DFT (PBEsol) gives Zn3S2Se (P3m1) (biaxially strained by +3% in the (0001) plane) (remark: without LO-TO splitting) a top zone-centre optical mode of 323 cm^-1.
DFT (r2SCAN) predicts that Ba4SiGeS4Se4 (Pm) (remark: without LO-TO splitting) has a top zone-centre optical mode of 519 cm^-1.
DFT (r2SCAN) predicts that HfTaPd10 intermetallic (C2/m) (remark: without LO-TO splitting) has a top zone-centre optical mode of 220 cm^-1.
DFT (PBEsol) gives AgCu2AuSn2 intermetallic (I4mm) (applied [110]–[001] shear of +3.6%) (remark: without LO-TO splitting) a top zone-centre optical mode of 185 cm^-1.
DFT (PBEsol) gives YRe2Ga2C (yttrium rhenium gallium carbide) (P4/mmm) (remark: without LO-TO splitting) a top zone-centre optical mode of 610 cm^-1.
PBEsol+U gives ScRbO2 (P63/mmc) (remark: without LO-TO splitting) a top zone-centre optical mode of 590 cm^-1.
DFT (PBEsol) gives CuAl3 (Pm-3n) (remark: without LO-TO splitting) a top zone-centre optical mode of 519 cm^-1.
PET-MAD-S 1.6 (machine-learned potential) predicts that Rb2NaCaF6 (rubidium sodium calcium fluoride) (Fm-3m) (remark: without LO-TO splitting) has a top zone-centre optical mode of 417 cm^-1.
SevenNet-0 (machine-learned potential) predicts that Al2GeSe (I-42d) (remark: without LO-TO splitting) has a top zone-centre optical mode of 305 cm^-1.
DFT (PBEsol) gives In3Ga2P4Sb (R3m) (remark: without LO-TO splitting) a top zone-centre optical mode of 349 cm^-1.
DFT (PBEsol) gives HfTi2C3 (hafnium titanium carbide) (P3m1) (remark: without LO-TO splitting) a top zone-centre optical mode of 720 cm^-1.
DFT (r2SCAN) gives MgS2 (Pa-3) (+2% biaxial strain in the (001) plane) (remark: without LO-TO splitting) a top zone-centre optical mode of 493 cm^-1.
DFT (PBEsol) gives Ca2PdAl3 intermetallic (R-3m) (remark: without LO-TO splitting) a top zone-centre optical mode of 349 cm^-1.
DFT (r2SCAN) gives MgCu2SnSSe3 (Cm) (remark: without LO-TO splitting) a top zone-centre optical mode of 333 cm^-1.
PET-OMat-S (machine-learned potential) gives PdCoO2 delafossite (under biaxial strain of +1.6% in the (10-10) plane, other dimensions fixed) (remark: without LO-TO splitting) a top zone-centre optical mode of 644 cm^-1. As measured, unstrained PdCoO2 (delafossite, R-3m) has a highest zone-centre phonon of 730 cm⁻¹ (single crystal).
DFT (PBEsol) predicts that trirutile MgBi2O6 (uniaxial ε_[001] = +3%, ε⊥ = 0) (remark: without LO-TO splitting) has a top zone-centre optical mode of 612 cm^-1.
DFT (PBEsol) gives Ga9NAs8 (P31m) (biaxially strained by +1.6% in the (10-10) plane) (remark: doubtful: differences from other cells or methods may come from unequal k-meshes, smearings or other settings; without LO-TO splitting) a top zone-centre optical mode of 450 cm^-1.
DFT (r2SCAN) predicts that copper(III) fluoride (P6322) (biaxially strained by -1% in the (10-10) plane) (remark: without LO-TO splitting) has a top zone-centre optical mode of 544 cm^-1.
DFT (PBEsol) gives NaCoF6 (sodium cobalt fluoride) (R-3) (remark: without LO-TO splitting) a top zone-centre optical mode of 662 cm^-1.
SevenNet-l3i5 (machine-learned potential) predicts that YScAu2Ge2 (yttrium scandium gold germanide) (P3m1) (remark: without LO-TO splitting) has a top zone-centre optical mode of 182 cm^-1.
SevenNet-0 (machine-learned potential) gives RbKAlF5 (Pmmm) (remark: without LO-TO splitting) a top zone-centre optical mode of 598 cm^-1.
DFT (r2SCAN) predicts that KBeP (potassium beryllium phosphide) (P-6m2) (remark: without LO-TO splitting) has a top zone-centre optical mode of 604 cm^-1.
PET-OMat-S (machine-learned potential) predicts that Hg5ZnS5Te (Cm) (remark: without LO-TO splitting) has a top zone-centre optical mode of 357 cm^-1.
PET-OMAD-S (machine-learned potential) predicts that LuMoO4Br (P-1) (under uniaxial strain of -1.6% in the [001] direction) (remark: without LO-TO splitting) has a top zone-centre optical mode of 912 cm^-1.
DFT (PBEsol) predicts that NaMoAl2F6 (sodium molybdenum aluminum fluoride) (Fm-3m) (remark: without LO-TO splitting) has a top zone-centre optical mode of 542 cm^-1.
rVV10 gives ZrPt2S2Te4 (P3m1) (under biaxial strain of +2.25% in the (0001) plane, other dimensions fixed) (remark: without LO-TO splitting) a top zone-centre optical mode of 263 cm^-1.
PET-OMAD-S (machine-learned potential) predicts that LaMg4Ge3 (lanthanum magnesium germanide) (P4/mmm) (remark: without LO-TO splitting) has a top zone-centre optical mode of 278 cm^-1.
PET-MAD-S 1.6 (machine-learned potential) predicts that CuIr3 intermetallic (Cmmm) (remark: without LO-TO splitting) has a top zone-centre optical mode of 214 cm^-1.
SevenNet-0 (machine-learned potential) predicts that La2Ag2Al intermetallic (Immm) (same cell size and shape as Ca2Ag2Al) (remark: without LO-TO splitting) has a top zone-centre optical mode of 248 cm^-1.
DFT (PBEsol) predicts that BaAlGeF (P4/nmm) (remark: without LO-TO splitting) has a top zone-centre optical mode of 319 cm^-1.
hybrid DFT (HSE06) predicts that Ir2In3 intermetallic (P-3m1) (remark: without LO-TO splitting) has a top zone-centre optical mode of 198 cm^-1.
rev-vdW-DF2 predicts that AlAsSiS (P3m1) (remark: without LO-TO splitting) has a top zone-centre optical mode of 494 cm^-1.